At the DFT (LDA) level, AgIO3 (R3m) shows an average volume per atom of 15.2 Å³/atom. In the lab, AgIO3 (Pca21) shows a volume of 15.94 Å³/atom (diffraction).
At the DFT-r2SCAN level, Ta₃C₂ (P3̄m1, no. 164) shows an average volume per atom of 12.8 Å³/atom.
According to DFT (LDA), ScIn₂SbTe₆ (Pm, no. 6) has an average volume per atom of 32.5 Å³/atom.
According to mBEEF, In₂HfZn₃ (P4/mmm, no. 123) has an average volume per atom of 18.9 Å³/atom.